Calculated properties

Task: estimate the MACE-MPA-0 (machine-learned potential) result for In₂AlAs₂Sb (#156) (-1.6% biaxial strain in the (0001) plane).
Answer: minimum optical phonon frequency ω_min at the Γ point (imaginary modes negative) 30.19 cm^-1

Task: estimate the PBEsol+D3 result for 1T-SnS₂ (+1% uniaxial strain along [1-100]).
Answer: minimum optical phonon frequency ω_min at the Γ point (imaginary modes negative) 203.1 cm^-1

Q: What does PET-OMat-S (machine-learned potential) give for Ta₃SbN₄O₄ (#8)?
A: The minimum optical phonon frequency ω_min at the Γ point (imaginary modes negative) is 76.72 cm^-1.

Task: estimate the r2SCAN result for a sheet of Ta3NbS8 (+2% biaxial strain in its plane).
Answer: minimum optical phonon frequency ω_min at the Γ point (imaginary modes negative) 94.88 cm^-1

Q: What does SevenNet-l3i5+D3(BJ) (machine-learned potential) give for the hafnium tin sulfide HfSnS₄ (#10) (-1.5% biaxial strain in the (100) plane)?
A: The minimum optical phonon frequency ω_min at the Γ point (imaginary modes negative) is 69.84 cm^-1.

Q: What does PET-OMat-S (machine-learned potential) give for intermetallic TiCuAl₂ (#44)?
A: The minimum optical phonon frequency ω_min at the Γ point (imaginary modes negative) is 144.1 cm^-1.

Q: What does PET-OMat-S (machine-learned potential) give for TaSiC₂ (#6)?
A: The minimum optical phonon frequency ω_min at the Γ point (imaginary modes negative) is 53.87 cm^-1.

Task: estimate the SevenNet-0+D3(BJ) (machine-learned potential) result for Ga₄AlPAs₄ (#160).
Answer: minimum optical phonon frequency ω_min at the Γ point (imaginary modes negative) 41.70 cm^-1

Task: estimate the rigid-ion Morse (force field) result for hexagonal delafossite ScCuO₂ (-1.2% biaxial strain in the (10-10) plane).
Answer: minimum optical phonon frequency ω_min at the Γ point (imaginary modes negative) -70.52 cm^-1

Task: estimate the PBEsol result for the strontium calcium zirconium oxide SrCaZr₂O₆ (#123).
Answer: minimum optical phonon frequency ω_min at the Γ point (imaginary modes negative) -155.2 cm^-1

Q: What does PBE give for La₂O₂Te (#139) (-1% biaxial strain in the (001) plane)?
A: The minimum optical phonon frequency ω_min at the Γ point (imaginary modes negative) is 70.55 cm^-1 and the mean electronic dielectric constant ε∞ is 7.107.

Q: What does PBE+D3(BJ) give for Hg2SeTe (P3m1)?
A: The minimum optical phonon frequency ω_min at the Γ point (imaginary modes negative) is 13.03 cm^-1.

Task: estimate the r2SCAN+SOC result for intermetallic Li₂AuGa (#216) (at 5 GPa).
Answer: minimum optical phonon frequency ω_min at the Γ point (imaginary modes negative) 152.4 cm^-1

Task: estimate the PET-OMAD-S (machine-learned potential) result for the gallium aluminum arsenide Ga₂AlAs₃ (#156) (-2.4% biaxial strain in the (10-10) plane).
Answer: minimum optical phonon frequency ω_min at the Γ point (imaginary modes negative) 48.10 cm^-1

Q: What does PET-OMAD-S+D3(BJ) (machine-learned potential) give for Sb₂SeTe₂ (#160)?
A: The minimum optical phonon frequency ω_min at the Γ point (imaginary modes negative) is 67.66 cm^-1.

Q: What does PBEsol give for the indium aluminum oxide InAlO₃ (#160) (-2% biaxial strain in the (11-20) plane)?
A: The minimum optical phonon frequency ω_min at the Γ point (imaginary modes negative) is 182.1 cm^-1, the mean electronic dielectric constant ε∞ is 3.974 and the orientationally averaged refractive index in the long-wavelength limit is 1.993.

Q: What does GFN1-xTB (tight binding) give for fluorite-type CoSi2 (Fm-3m) (-0.5% uniaxial strain along [111])?
A: The minimum optical phonon frequency ω_min at the Γ point (imaginary modes negative) is 308.5 cm^-1.

Q: What does MACE-MPA-0 (machine-learned potential) give for Ti₄Hf₄CN₇ (#38)?
A: The minimum optical phonon frequency ω_min at the Γ point (imaginary modes negative) is 107.4 cm^-1.

Q: What does PBE give for cubic CoGe (at 5 GPa)?
A: The minimum optical phonon frequency ω_min at the Γ point (imaginary modes negative) is 140.8 cm^-1.

Q: What does PBEsol give for ordered Ga₀.₅Al₀.₅N (#166) (-2% biaxial strain in the (0001) plane)?
A: The minimum optical phonon frequency ω_min at the Γ point (imaginary modes negative) is 209.0 cm^-1, the mean electronic dielectric constant ε∞ is 6.121, the orientationally averaged refractive index in the long-wavelength limit is 2.474 and the double refraction (ne − no) is 0.054.
Experiment gives Ga0.5Al0.5N (alloy, P63mc) an electronic permittivity of 4.4 (film, in the basal plane, infrared ellipsometry).

Q: What does PBEsol give for TlBiSe2 (R-3m) (+2% biaxial strain in the (0001) plane)?
A: The minimum optical phonon frequency ω_min at the Γ point (imaginary modes negative) is 45.74 cm^-1.

Q: What does PBE+D3(BJ) give for wurtzite CdSe (+1.6% biaxial strain in the (11-20) plane, other dimensions held)?
A: The minimum optical phonon frequency ω_min at the Γ point (imaginary modes negative) is 29.99 cm^-1.

Task: estimate the PET-OMat-S (machine-learned potential) result for SnGe (P63mc) (-0.8% uniaxial strain along [11-20]).
Answer: minimum optical phonon frequency ω_min at the Γ point (imaginary modes negative) 31.72 cm^-1

Q: What does MACE-MPA-0 (machine-learned potential) give for HfSiC₂ (#160)?
A: The minimum optical phonon frequency ω_min at the Γ point (imaginary modes negative) is 65.94 cm^-1.

Q: What does PET-OMAD-S+D3(BJ) (machine-learned potential) give for InGaSSe (#187) (+0.75% biaxial strain in the (0001) plane)?
A: The minimum optical phonon frequency ω_min at the Γ point (imaginary modes negative) is 24.49 cm^-1.

Task: estimate the PBE+D3(BJ) result for ordered W₀.₅Mo₀.₅S₂ (#187).
Answer: minimum optical phonon frequency ω_min at the Γ point (imaginary modes negative) 33.84 cm^-1 and mean electronic dielectric constant ε∞ 12.18

Q: What does PBE give for MgCd₂SeTe₂ (#156)?
A: The minimum optical phonon frequency ω_min at the Γ point (imaginary modes negative) is 26.77 cm^-1.

Task: estimate the PET-MAD-S 1.6 (machine-learned potential) result for GeSc2Te4 (I-4m2).
Answer: minimum optical phonon frequency ω_min at the Γ point (imaginary modes negative) -69.29 cm^-1

Q: What does PET-OMAD-S (machine-learned potential) give for ZrGeSi₄N₈ (#160)?
A: The minimum optical phonon frequency ω_min at the Γ point (imaginary modes negative) is 127.1 cm^-1.

Q: What does PET-MAD-S 1.6 (machine-learned potential) give for chalcopyrite AgAlSe₂ (#122) (-1.5% biaxial strain in the (110) plane)?
A: The minimum optical phonon frequency ω_min at the Γ point (imaginary modes negative) is 28.51 cm^-1.

Task: estimate the PBEsol result for BCT-ZnO (at 3 GPa).
Answer: minimum optical phonon frequency ω_min at the Γ point (imaginary modes negative) 18.78 cm^-1

Task: estimate the PET-MAD-S 1.6 (machine-learned potential) result for SnSi3 (P3m1) (+2.4% uniaxial strain along [1-100]).
Answer: minimum optical phonon frequency ω_min at the Γ point (imaginary modes negative) 81.54 cm^-1